According to DFT (r2SCAN), Ba$_{2}$InO$_{3}$F [No. 129] has a crystallographic density D$_{x}$ of 6.24 g/cm^3, a formation energy ΔE$_{cp}$ relative to the most competing phases of -20 meV per atom and a cohesive energy of 5.08 eV/atom. At the DFT (r2SCAN) level, ε-iron monosilicide [No. 198] shows a volume per atom of 11.0 Å³ per atom. According to perturbation theory (r2SCAN), Cu2ZnGeTe2S2 [P1] (temperature: 300, bands: hse06, carriers: electrons, doping: 19) has an electronic relative permittivity ε$_{el}$ provided to AMSET of 11.7. At the DFT (r2SCAN) level, the tantalum niobium carbide Ta$_{2}$Nb$_{2}$C$_{3}$ [No. 12] shows a magnetization M of 0.00 Bohr magnetons per atom. According to hybrid DFT (HSE06), the gallium molybdenum sulfide GaMo$_{4}$S$_{8}$ [No. 216] has a calculated energy band gap of 0.84 eV. At the rev-vdW-DF2 level, SrRu2As2 [I4/mmm] shows a calculated energy band gap of 0.00 eV. Experimentally, it has a band gap of 0 eV (a metal, no gap). According to r2SCAN, at 300 K with vibrations, BaLaAlO4 [P212121] has a V(300 K) from r2SCAN with phonon contributions of 15.14 Å³ per atom. According to DFT (r2SCAN), YTa3O9 [P21/m] (temperature: 300) has a lattice contribution to the thermal conductivity at 300 K, maximized over direction (Boltzmann equation, r2SCAN functional) of 8.78 W/m·K, an isotope-pure κ$_{ph}$ at T = 300 K, averaged over directions (BTE, r2SCAN) of 7.26 W/m·K, a four-phonon contribution to the total scattering rate of heat-carrying phonons at 300 K (BTE, r2SCAN) of 4.0 %, a κ-weighted median phonon MFP (r2SCAN, BTE, 300 K) of 34.2 nm, a lattice thermal conductivity along the a axis at 300 K from the Boltzmann transport equation with r2SCAN of 6.69 W/m·K and a component of the lattice thermal conductivity tensor along b at 300 K (DFT-r2SCAN, BTE) of 8.78 W/m·K. According to r2SCAN+DMFT at 600 K with a fixed double counting, paramagnetic, with an assumed rate for phonons, intermetallic Fe$_{3}$Co$_{5}$ [No. 65] has a DMFT resistivity at 600 K of 69 μΩ·cm and a paramagnetic DMFT Seebeck coefficient at 600 K of 0.0 uV/K. At the DFT (r2SCAN) level, Ba2LuSbO6 [Fm-3m] shows a volume per atom of 14.6 Å³ per atom. According to DFT (PBEsol), intermetallic CaSn$_{3}$ [No. 221] has an ω$_{ln}$ of 9.7 meV, a clean-limit London penetration depth of 46 nm, a coherence length ξ of the defect-free superconductor of 6155 nm and a λ⟨ω²⟩ of 53 meV². According to Meep, on r2SCAN, terbium (Tb) [No. 194] has a polarization extinction ratio (PER) of the wire grid at 365 nm of 25.2 dB and a pass-axis transmittance of the wire grid at 365 nm of 68 %. At the strained cells' levels (r2SCAN, without spin-orbit coupling) level, Cu2InAlSe3S [P1] shows a deformation potential E$_{def}$ of the valence band of 1.3 eV. According to r2SCAN+U, the neptunium titanium oxide NpTi$_{2}$O$_{6}$ [No. 12] (remark: without scattering by spins) has a lattice thermal conductivity along the a axis at 300 K from the Boltzmann transport equation with r2SCAN+U of 6.30 W/m·K, a lattice thermal conductivity along the b axis at 300 K (BTE, r2SCAN+U) of 9.46 W/m·K, a κ$_{ph}$ ∥ c (300 K, BTE, r2SCAN with Hubbard U) of 6.55 W/m·K, a largest principal value of the r2SCAN+U BTE lattice thermal conductivity tensor at 300 K of 9.46 W/m·K and a r2SCAN+U BTE mean phonon thermal conductivity at 300 K neglecting phonon-isotope scattering of 7.51 W/m·K. According to r2SCAN+U, Mg2Ni3O5 [Immm] has a crystallographic density D$_{x}$ of 5.50 g/cm^3 and a formation energy ΔE$_{cp}$ relative to the most competing phases of 8 meV per atom. At the hybrid DFT (HSE06) level, carbon (C) [No. 227] shows a volume per atom of 5.6 Å³ per atom. Experiment gives C (Fd-3m) a volume of 5.67 Å³/atom (303 K, diffraction).